DFT results

Within PET-OMat-S (machine-learned potential), BeHgS2 (R3m) (+3.6% uniaxial strain along [0001]) is found to have a mean atomic volume of 20.3 Å³ per atom.
When Ti (P63/mmc) is measured, the volume is 17.64 Å³/atom (diffraction). Within DFT-PBEsol, fcc titanium is found to have a mean atomic volume of 16.6 Å³ per atom.
TiTa2NbC4 (No. 119) was studied in DFT (r2SCAN), where its mean atomic volume equals 10.9 Å³ per atom.
Within DFT-PBEsol, ordered Ge0.5Si0.5C (No. 115) is found to have a mean atomic volume of 11.1 Å³ per atom.
Experiment gives ZnS (F-43m) a volume of 20.51 Å³/atom (diffraction). Within DFT (LDA), zinc-blende ZnS is found to have a mean atomic volume of 18.5 Å³ per atom.
Within DFT-PBEsol, TiVC2 (No. 123) is found to have a mean atomic volume of 9.3 Å³ per atom.
As measured, PbF2 (Fm-3m) has a volume of 17.38 Å³/atom (diffraction). β-lead difluoride was studied in RPBE, where its mean atomic volume equals 19.0 Å³ per atom.
In experiments on unstrained WC (P-6m2), the volume is 10.38 Å³/atom (300 K, diffraction). delta-tungsten monocarbide (+2.4% strain applied along the [0001] axis) was studied in DFT-PBE, where its mean atomic volume equals 10.6 Å³ per atom.
In the lab, RbI (Fm-3m) at ambient pressure shows a volume of 49.21 Å³/atom (diffraction). rock-salt RbI (Fm-3m) (at 4 GPa) was studied in PET-OMAD-S (machine-learned potential), where its mean atomic volume equals 39.2 Å³ per atom.
Measurements on TaAl3 (I4/mmm) at ambient pressure find a volume of 15.75 Å³/atom (293 K, diffraction). Within DFT (r2SCAN), D022 tantalum trialuminide (No. 139) (under 6 GPa pressure) is found to have a mean atomic volume of 15.0 Å³ per atom.
In experiments on unstrained ZnTe (F-43m), the volume is 28.08 Å³/atom (diffraction). Within DFT-PBEsol, zinc telluride ((001) biaxial strain, ε = +3%) is found to have a mean atomic volume of 28.5 Å³ per atom.
In the lab, unstrained LiZnP (F-43m) shows a volume of 16.08 Å³/atom (diffraction). LiZnP (F-43m) (-0.75% uniaxial strain along [111]) was studied in r²SCAN+rVV10, where its mean atomic volume equals 15.3 Å³ per atom.
In the lab, unstrained Be2C (Fm-3m) shows a volume of 6.77 Å³/atom (diffraction). Within DFT-PBEsol, antifluorite diberyllium carbide ((001) biaxial strain, ε = -3%) is found to have a mean atomic volume of 6.3 Å³ per atom.
InAl2As3 (No. 119) was studied in DFT-PBEsol, where its mean atomic volume equals 24.6 Å³ per atom.
In the lab, KCl (Fm-3m) shows a volume of 30.94 Å³/atom (diffraction). Within DFT-PBE, muriate of potash is found to have a mean atomic volume of 32.1 Å³ per atom.
ordered Si0.5Ge0.25Sn0.25 (No. 115) was studied in WC, where its mean atomic volume equals 24.5 Å³ per atom.
As measured, ScCl3 (R-3) has a volume of 26.11 Å³/atom (293 K, diffraction). scandium(III) chloride (No. 221) was studied in MS2, where its mean atomic volume equals 30.7 Å³ per atom.
Experiment gives unstrained SiC (P63mc) a volume of 10.34 Å³/atom (diffraction). 2H-carborundum (No. 186) (-2.4% strain applied along the [0001] axis) was studied in DFT-PBEsol, where its mean atomic volume equals 10.2 Å³ per atom.
Within PET-OMAD-S (machine-learned potential), SrAlSiH (No. 156) is found to have a mean atomic volume of 18.4 Å³ per atom.
As measured, FeSe2 (Pnnm) has a volume of 16.51 Å³/atom (148 K, diffraction). marcasite-type FeSe2 (Pnnm) was studied in PET-OMat-S (machine-learned potential), where its mean atomic volume equals 16.6 Å³ per atom.
When NaCuO2 (C2/m) is measured, the volume is 11.44 Å³/atom (diffraction). sodium cuprate(III) (No. 12) was studied in PBEsol+U, where its mean atomic volume equals 11.2 Å³ per atom.
potassium tetrabromoplatinate (No. 123) ((001) biaxial strain, ε = +1%) was studied in DFT (r2SCAN), where its mean atomic volume equals 34.4 Å³ per atom.
In experiments on AlAs (F-43m) at ambient pressure, the volume is 22.67 Å³/atom (diffraction). Within GFN1-xTB (tight binding), aluminium arsenide (under 4 GPa pressure) is found to have a mean atomic volume of 20.6 Å³ per atom.
Within Stillinger-Weber (force field), ordered Hg0.5Zn0.5Se (No. 156) is found to have a mean atomic volume of 25.3 Å³ per atom.